First-principles data

Calculations on WSiC2 in R3m ([0001] axis strained uniaxially by +0.75%) with PET-OMAD-S (machine-learned potential) yield a volume of 11.5 Å³/atom.
With PBEsol, we obtain for tetragonal Ni3La4O10 ([001] axis strained uniaxially by +0.5%) a mean transverse strain of -0.149 %.
Calculations on gold cadmium tin oxide (Au2CdSnO4) in P4mm with rVV10 yield a volume of 16.3 Å³/atom.
With r2SCAN, we obtain for Sn4GeSi7 in Cm a formation energy of 0.18 eV/atom.
Calculations on tin silicide (SnSi2) in I-4m2 (-1.5% (001) biaxial strain) with GFN1-xTB (tight binding) yield a volume of 24.8 Å³/atom.
With r2SCAN, we obtain for delafossite ScAgO2 in R-3m a volume of 13.9 Å³/atom.
With WC, we obtain for strontium copper tungsten oxide (Sr2CuWO6) in Fm-3m (remark: doubtful: the run may have ended in a false, metastable or unconverged electronic or spin state) a magnetic moment of 0.00 μB/atom.
Calculations on MgHgSeTe in R3m with PBEsol (remark: doubtful: the gap is so narrow that the bands may be inverted) yield an electron effective mass of 0.04 m_e.
Calculations on vanadium nitride (V2N) in I41/amd with PET-MAD-S 1.6 (machine-learned potential) (remark: without LO-TO splitting) yield a highest zone-center phonon of 724 cm-1.
With PBE, we obtain for SiC in P-6m2 (remark: doubtful: it includes the strain energy of another functional's geometry) an energy relative to the P3m1 structure of 1308 meV/atom.
With r2SCAN, we obtain for elpasolite Cs2LiYCl6 in Fm-3m (+1% uniaxial strain along [110]) a volume of 29.0 Å³/atom. Experimentally, unstrained Cs2LiYCl6 (Fm-3m) has a volume of 28.82 Å³/atom (diffraction).
With PBE, we obtain for Co8Si3Ge in Pm (ferromagnetic order) a magnetic moment of 0.25 μB/atom.
Calculations on cesium bismuth molybdenum oxide (CsBiMo2O8) in P-3m1 with r2SCAN yield a formation energy of -2.07 eV/atom.
With PBE, we obtain for AlGa intermetallic in P4/mmm (at 8 GPa) a lattice constant a of 2.877 Å, a lattice constant c of 3.841 Å, a density of 5.050 g/cm³, a mean distance to the nearest neighbour of 2.798 Å, a shortest distance from Ga to its first shell of neighbours of 2.798 Å and a longest distance from Ga to its first shell of neighbours of 2.877 Å.
Calculations on ThGeO4 in I41/a (+1.5% biaxial strain in the (001) plane, other dimensions held) with PBEsol yield a static dielectric constant of 21.3.
Calculations on cadmium tin oxide (CdSnO2) in P4mm with PET-OMat-S+D3(BJ) (machine-learned potential) yield a volume of 16.6 Å³/atom.